First-principles data

At the DFT (r2SCAN) level, strontium aluminum niobate (Fm-3m) shows a computed VBM–CBM gap of 3.50 eV.
According to DFT (r2SCAN), La4Be61Si6 (P3) has a computed VBM–CBM gap of 0.00 eV.
According to hybrid DFT (HSE06), Be1 Te2 Zn1 (Pna2_1) has a computed VBM–CBM gap of 2.74 eV.
At the r²SCAN+rVV10 level, t-sodium thioantimonate shows a computed VBM–CBM gap of 2.38 eV.
According to hybrid DFT (HSE06), V3O7 (P21/c) has a computed VBM–CBM gap of 1.88 eV.
At the DFT (r2SCAN) level, C14 Ge1 Sn1 Ta15 (P2_1/m) shows a computed VBM–CBM gap of 0.00 eV.
According to DFT (r2SCAN), Hf4 N9 Rb1 Ta2 (Cmcm) has a computed VBM–CBM gap of 2.83 eV.
According to r²SCAN+rVV10, LiGaSe2 (Pmc21) has a computed VBM–CBM gap of 1.91 eV. In experiments on LiGaSe2 (Pna21), the band gap is 3.34 eV (single crystal, 298 K).
At the DD-r²SCANH with spin-orbit coupling level, ilmenite-type potassium metaantimonate shows a computed VBM–CBM gap of 6.49 eV.
According to hybrid DFT (HSE06), magnesium niobate (C2/c) has a computed VBM–CBM gap of 3.73 eV. As measured, MgNb2O6 (Pbcn) has an optical gap of 4.2 eV (single crystal, 15 K, optical absorption edge).
According to r²SCANh, Ba1 Ge2 Li2 N4 (P4/m) has a computed VBM–CBM gap of 2.28 eV.
According to hybrid DFT (HSE06), H1 Mg1 P1 (Pnma) has a computed VBM–CBM gap of 2.81 eV.